DFT results

## Ag$_2$CuSn [Pmmn], (100) face, 4.7 Å film
GGA-PBEsol results
DOS within ~0.2 eV of E$_F$: 0.515 states/eV per atom

## 3C-SiC [F$\bar{4}$3m], (110) face, 6.2 Å film, hydrogen-capped
r2SCAN+D4 results
VBM depth below vacuum: 5.37 eV

## In$_2$GaN$_3$ [P3m1], $\mathrm{Al_{Ga}}$ center (site 1 of 2), 1 in 6
PET-OMat-S+D3(BJ) (machine-learned potential) results
substitutional energy: -1.62 eV

## Li$_2$CrO$_4$ [Cmcm], neutral $\mathrm{Va_{Li}}$ center (6-fold site), 28-atom cell, from the pure elements
r2SCAN+rVV10 results
remark: doubtful: it includes the strain energy of another functional's geometry
defect formation enthalpy ΔH$_f$: 6.09 eV

## ZrSiO4 [I41/amd]
GGA-PBE results
mean atomic volume: 11.2 Å³/atom
lab value: volume 10.90 Å³/atom (diffraction)

## Li5Al4 [P-3m1], (10-10) surface, 15.4 Å film
GGA-PBE results
calculated E$_{gap}$: 0.00 eV

## MoGeSi [Pnma], (100) surface, 9.3 Å film
GGA-PBEsol results
DOS within ~0.2 eV of E$_F$: 0.530 states/eV per atom

## HfWO$_4$ [P2$_1$/c], (001) face, 7.7 Å film
LDA results
CBM depth below vacuum: 4.24 eV